{"compound": "Ba2BiNbO6", "space_group": "R-3", "method": "DFT-HSE06", "calculated band gap [eV]": 3.16, "expt.": "Ba2BiNbO6 (double perovskite, R-3): band gap = 2.8 eV (film, 300 K, UV-vis-NIR absorption)"}
{"compound": "KAgIrF7", "space_group": "C2/c", "method": "DFT-r2SCAN", "lead of the lowest order, collinear or not, over parallel spins [meV per magnetic atom]": 19}
{"compound": "CaFe2P2", "space_group": "I4/mmm", "method": "DFT-PBE", "formation energy [eV/atom]": -0.87}
{"compound": "CsLuCuSe3", "space_group": "Cmcm", "method": "r2SCAN+rVV10", "volume [Å³/atom]": 27.6}
{"compound": "Li2BaSrI6", "space_group": "Amm2", "method": "DFT-r2SCAN", "density [g/cm³]": 4.63, "energy above competing phases [meV/atom]": 13, "cohesive energy [eV/atom]": 3.21}
{"compound": "HfSCl", "space_group": "Pmmn", "method": "r2SCAN+rVV10", "energy above competing phases [meV/atom]": 30, "states at Fermi level [per eV per atom]": 0.33}
{"compound": "MgMnWBr7", "space_group": "P2/c", "method": "r2SCAN+U+rVV10", "volume [Å³/atom]": 32.1}
{"compound": "Ag3CoCl8", "space_group": "R-3", "method": "r2SCAN+U", "density [g/cm³]": 3.64, "energy above competing phases [meV/atom]": 22}
{"compound": "La3MnO3NTe", "space_group": "P4/nmm", "method": "DFT-r2SCAN", "net magnetic moment [μB/atom]": 0.00}
{"compound": "CuCoO2", "space_group": "P6_3/mmc", "system": "spin-restricted", "method": "r2SCAN+U", "formation energy [eV/atom]": -1.05}
{"compound": "Y2CoRuO6", "space_group": "P21/c", "method": "DFT-r2SCAN", "spin polarisation of a current along its best direction [%]": 0.0, "largest altermagnetic splitting [eV]": 0.00, "mean altermagnetic splitting [eV]": 0.000, "lead of the best altermagnetic order over the best other [meV per magnetic atom]": -44.0}
{"compound": "Ta3Ir7Cu10", "space_group": "P4/mmm", "method": "DFT-PBE", "volume [Å³/atom]": 13.7}
{"compound": "Ir3Se5Br", "space_group": "Cm", "method": "DFT-HSE06", "calculated band gap [eV]": 0.82}
{"compound": "RbFe2OCl5", "space_group": "P-1", "method": "r2SCAN+U", "largest atomic moment [μB]": 3.76, "magnetisation [T]": 0.00, "lead of parallel spins over the best other order [meV per magnetic atom]": -131}
{"compound": "TlAlTi3O8", "space_group": "R-3m", "method": "r2SCAN+rVV10", "net magnetic moment [μB/atom]": 0.00}
{"compound": "B3PO3", "space_group": "R3", "method": "DFT-r2SCAN", "density [g/cm³]": 1.94, "energy above competing phases [meV/atom]": 320, "cohesive energy [eV/atom]": 5.99}